Calculated properties

rhombohedral YbNaS2 (space group R-3m, no. 166); AM05; volume 21.9 Å³/atom; vs measured: volume 22.07 Å³/atom (diffraction)
tetragonal uranium diarsenide (space group P4/nmm, no. 129); optB86b-vdW; volume 20.8 Å³/atom; vs measured: volume 21.15 Å³/atom (diffraction)
MgTe2O5 (space group Pbcn); r2SCAN+D4; volume 14.4 Å³/atom; vs measured: volume 14.44 Å³/atom (295 K, diffraction)
B4C (space group Cm); rVV10; volume 7.3 Å³/atom